crystal	space group	system	method	remark	result	lab value
B2 TiAu	-	at a pressure of 5 GPa	PBEsol	-	atomic volume 16 Å3/atom	TiAu (Pm-3m) at ambient pressure: volume 17.23 Å³/atom (diffraction)
CuC2N3 (copper(I) dicyanamide)	Pnma	+2% equibiaxial strain in (001)	HSE06	doubtful: it relaxed to a cell whose proportions differ from the given one's by over 8%	calculated Eg^dir 4.797 eV; total energy per atom referenced to zero strain 0.050 meV per atom; direction-averaged in-plane stress σip (positive for tension) 0.319 GPa	-
Rh3Ni3Ru2Al8	P4mm	-	HSE03+SOC	doubtful: it includes the strain energy of another functional's geometry	total energy with respect to the P4/mmm configuration with 50% unlike-atom pairs -7.176 meV per atom	-
C4H20B4Cl2N2O6	P-1	at 1 GPa	HSE06+BSE	-	binding energy Eb of the lowest-energy direct exciton 2.293 eV; first bright exciton energy EX 3.691 eV; n at 589 nm including e–h interaction 1.706	-
LaNi7O12	Im-3	at a pressure of 9 GPa	BEEF-vdW	-	mean density of states in a window of roughly ±0.4 eV centred on EF 0.571 states/eV per atom; degree of spin polarisation around EF -24.22 %; largest atomic spin magnetic moment 0.540 μ_B	-
PbSi8C	R3m	-	r²SCAN	-	density ρ 3.735 g/cc; mean nearest-neighbour distance 2.260 Å; unit cell dimension a 3.798 Å; lattice parameter c 47.38 Å; average of the 4 shortest interatomic distances from the Pb site 2.568 Å	-
Sr3Ga3Ge2TaO14	P321	-	HSE06	doubtful	directionally averaged hole effective mass (harmonic mean) 3.106 m_0	-
Ta6MoW4Ru	Imm2	-	MACE-MPA-0 (machine-learned potential)	without LO-TO splitting	highest Γ-point phonon frequency 211 1/cm	-
CoSi2 (cobalt disilicide)	C2/m	-	r²SCAN	-	heat of formation -0.2 eV atom⁻¹	CoSi2 (Fm-3m): formation enthalpy -24.6 kcal/mol, or -0.356 eV/atom (298 K)
YGe	F-43m	-	PBEsol	-	atomic volume 33 Å3/atom	-
TiVRh	P2/c	+3% equibiaxial strain in (001)	PBEsol	-	mean density of states in a window of roughly ±0.4 eV centred on EF 1.096 states/eV per atom; total energy per atom referenced to zero strain 21.01 meV per atom; direction-averaged in-plane stress σip (positive for tension) 7.711 GPa	-
Ba2ZnHgO4	P2/m	-	LDA	doubtful: it includes the strain energy of another functional's geometry	heat of formation -2.0 eV atom⁻¹	-
Mn3Fe3Ga2	Pmmm	-	r²SCAN	doubtful: the average over energy may be far from the value at the Fermi level itself, and can even change the other way	mean density of states in a window of roughly ±0.2 eV centred on EF 0.654 states/eV per atom	-
AuIn3P2Te2	P-4m2	-	SevenNet-l3i5 (machine-learned potential)	-	atomic volume 30 Å3/atom	-
Mo2W2S7Te	P3m1	-0.8% uniaxial strain along [11-20]	r2SCAN+D3(BJ)	-	atomic volume 19 Å3/atom	-
TaCr2AlC2	P63/mmc	-	r²SCAN	-	density ρ 7.876 g/cc; mean nearest-neighbour distance 2.160 Å; unit cell dimension a 3.026 Å; lattice parameter c 17.86 Å; average of the 6 shortest interatomic distances from the Ta site 2.222 Å	-
In3Ga2BP6	P3m1	-	HSE06	-	calculated Eg^dir 0.635 eV	-
HfZrMo2Si2	Pmn21	-	r2SCAN+SOC	-	atomic volume 17 Å3/atom	-
Pd9HfPb2	P-3m1	-	r2SCAN+rVV10	doubtful: it includes the strain energy of another functional's geometry	heat of formation -0.5 eV atom⁻¹	-
GeZrF6	Cmme	-	PBEsol	-	heat of formation -3.1 eV atom⁻¹	-
Lu2TeS	R-3m	-	r²SCAN	-	elastic stiffness constant C13 59.09 GPa; elastic stiffness constant C33 145.1 GPa; elastic stiffness constant C44 61.61 GPa; VRH Poisson's ratio 0.304; speed of sound (longitudinal, polycrystalline) 3.851 km/s; isotropic aggregate VS 2.042 km/s	-
Hf4AgIn3	I4/mmm	-	PBEsol	-	heat of formation -0.2 eV atom⁻¹	-
Ta12IrRh3	Fm-3	-	PET-OMat-S (machine-learned potential)	-	atomic volume 17 Å3/atom	-
PbO	Fm-3m	on the lattice of BaO	LDA	-	G_Hill 24.77 GPa; Young's modulus (Voigt–Reuss–Hill average) 62.07 GPa; elastic stiffness constant C11 60.99 GPa; elastic stiffness constant C12 32.27 GPa; elastic stiffness constant C44 35.69 GPa; VRH Poisson's ratio 0.253	-